Simulation summary

crystal & space group & case & observed & functional & remark & result \\
\hline
orthorhombic Cu2NiIn(001) slab & Cmcm, #63 & spin-restricted & - & r²SCAN & - & surface energy 1.3 J/m² \\
tetragonal BaAgCuSiSe4 & I-4, #82 & - & - & HSEsol & - & volume 24 Å³ per atom \\
orthorhombic MnTa3O6 & Immm, #71 & - & - & r²SCAN & - & density 9.89 g/cm³; cohesive energy 7.00 eV/atom; states at Fermi level 0.205 per eV per atom \\
orthorhombic K4Cu2Te2S & Pbcn, #60 & nickel on the copper site & - & the study of a defect (r2SCAN, along one configuration coordinate) & - & defect's Huang-Rhys factor 16.9; room-temperature width of the acceptor's emission band 0.31 eV \\
cubic trisilver arsenate & P-43n, #218 & - & formation enthalpy -634.6 kJ/mol, or -0.82215 eV/atom & HSE06 & - & energy of formation -0.7 eV per atom \\
orthorhombic zirconium monosilicide & Pnma, #62 & - & ZrSi (Cmcm): volume 17.49 Å³/atom (diffraction) & r²SCAN & - & volume 18 Å³ per atom \\
orthorhombic Na9TlCl10 & Cmmm, #65 & - & - & r2SCAN+rVV10 & - & volume 23 Å³ per atom \\
orthorhombic CsAgHfTe3(010) slab & Cmcm, #63 & - & - & r2SCAN+rVV10 & - & surface energy 0.4 J/m² \\
KBa2O(PO4) & I4/mcm & - & - & r2SCAN+U ΔSCF, scaled to measurement & - & estimated energy of Ce³⁺'s lowest 4f-5d absorption 2.85 eV \\
rhombohedral Ba21W6MoO42 & R-3, #148 & - & - & r2SCANh & - & net moment 0.0 μB per atom \\
cubic GaV4S8 & - & - & - & r²SCAN & - & lead of parallel spins over the best other order 13 meV per magnetic atom \\
tetragonal Re2Si3(001) slab & I4/mmm, #139 & - & - & r²SCAN & - & work function 4.7 eV \\
orthorhombic sodium lanthanum titanate & Cmcm, #63 & - & - & DD-RSH-CAM with spin-orbit coupling & - & calculated band gap 4.5 eV \\
α-yttrium sulfofluoride & P4/nmm, #129 & - & - & r²SCAN & - & calculated band gap 1.8 eV \\
cubic TiW3(211) slab & Fm-3m, #225 & - & - & r²SCAN & - & work function 4.1 eV \\
triclinic Sr5Ru8O24(O2)2 & P-1, #2 & - & - & r²SCAN & - & volume 14 Å³ per atom \\
monoclinic K4P2O6·4H2O & Cc, #9 & - & - & G0W0@r2SCAN & - & least direct gap by G0W0 from r2SCAN 7.85 eV; excess of the least direct gap over the band gap by G0W0 from r2SCAN 0.15 eV \\
trigonal CuScHf2N4 & P-3m1, #164 & - & - & r²SCAN & - & energy of formation -1.6 eV per atom \\
Hf2Pt2N & P-3m1 & (0001) surface, slab: large & - & r²SCAN & - & adsorption energy of F by r2SCAN -0.07 eV \\
orthorhombic BaSrAg4Si2S8 & P222, #16 & sulfur vacancy & - & the study of a defect in DD-RSH-CAM (with r2SCAN+rVV10's lattice and size correction) & - & defect's donor level by DD-RSH-CAM, below the conduction-band bottom 2.41 eV; distance of the anion vacancy's deepest level from a band edge, by DD-RSH-CAM 0.15 eV \\
hexagonal Tc3Pt & P63/mmc, #194 & slab: large & - & r²SCAN & −0.76 eV on another face & adsorption energy of N by r2SCAN -1.57 eV \\
hexagonal Tl4AlBr3Cl4(12-31) slab & P63, #173 & - & - & r2SCAN+rVV10 & - & surface energy 0.2 J/m² \\
monoclinic CaSn3F12 & P21, #4 & - & - & r²SCAN & - & energy of formation -3.0 eV per atom \\
orthorhombic ScCoSi & Pnma, #62 & - & - & r²SCAN & - & bulk modulus 123 GPa \\
PbGe51 & R3 & (01-12) surface & - & r²SCAN & - & surface energy 1.1 J/m² \\
tetragonal PmB4 & P4/mbm, #127 & - & - & r²SCAN & - & energy of formation -0.6 eV per atom \\
orthorhombic dipotassium trithionate & Pnma, #62 & phosphorus on the sulfur site & - & the study of a defect (r2SCAN, against HSE06's band edges, with one trapped carrier's self-interaction removed) & - & defect's formation energy in mid-gap, under the growth that favours it 0.62 eV \\
monoclinic Y3NTe3(100) slab & P21/c, #14 & - & - & r2SCAN+rVV10 & - & surface energy 0.8 J/m² \\
YGa2 & P6/mmm & (10-12) surface & - & r²SCAN & - & surface energy 1.4 J/m² \\
ZnNiMnO4 & P4122 & - & - & r2SCAN+U & - & volume 10 Å³ per atom \\
trigonal Y2TeO6 & P321, #150 & - & - & HSE06 & - & calculated least direct gap 5.32 eV \\
monoclinic Pb15Zr16TeO48(20-1) slab & Cm, #8 & - & - & r²SCAN & perhaps lowered by a distortion & surface energy 0.8 J/m² \\